AgInTe2 in No. 160 by PBEsol -> density of states N(E) averaged over approximately EF ± 0.2 eV 0.184 states/eV per atom, average Fermi velocity 3.602 10⁵ m/s, GH 10.55 GPa, VRH Young's modulus 29.23 GPa, relative energy vs. the I-42d polymorph 51.56 meV/atom, Poisson's ratio (Hill) 0.386
LiLa2CuO2S2 in No. 115, (100) in-plane biaxial strain of -1.6% by r²SCAN+D4 -> calculated direct band gap 2.364 eV
RbLiCdO2 in C2/m, +3% biaxial strain in the (001) plane, other dimensions held by r²SCAN-L -> calculated energy gap 1.37 eV
ordered Sn0.5Ge0.5PbSe4 in No. 10 by MS0 -> density of states N(E) averaged over approximately EF ± 0.4 eV 0.380 states/eV per atom
TaIrPtNi in No. 119 by MACE-MPA-0 (machine-learned potential) -> lowest Γ-point phonon frequency excluding acoustic modes (imaginary reported as negative) 106.6 cm-1
SiTe in F-43m by LDA -> V/N 32.3 Å³/atom
InSn in No. 123 by r2SCAN -> lattice parameter a 3.200 Å, length of lattice vector c 5.258 Å, density 7.204 g cm⁻³, mean nearest-neighbor separation 3.200 Å, minimum first-shell coordination distance d_min of Sn 3.200 Å, longest Sn–neighbour distance in the first coordination sphere 3.468 Å
Ba2SnS4 in No. 40 by r²SCAN+SOC -> V/N 30.7 Å³/atom [experiment: Ba2SnS4 (Pna21): volume = 29.54 Å³/atom (diffraction)]
Li2SnSe3 in No. 44 by B3LYP (remark: without LO-TO splitting) -> top zone-centre optical mode 330 cm-1
Rb3LaCl6 in R-3 by PBEsol (remark: doubtful) -> mh* (harmonic average over directions) 4.479 m_0
P8Se3S in Cm by r²SCAN+D3(BJ) -> density 3.458 g cm⁻³, mean nearest-neighbor separation 2.245 Å, lattice parameter a 10.53 Å, lattice constant b 6.693 Å, length of lattice vector c 7.656 Å, conventional-cell β 113.1 degrees
FrLiS in Cmcm by PBEsol -> lowest Γ-point phonon frequency excluding acoustic modes (imaginary reported as negative) -69.65 cm-1, mean electronic dielectric constant ε∞ 3.598, zero-frequency electronic refractive index (directional average) 1.897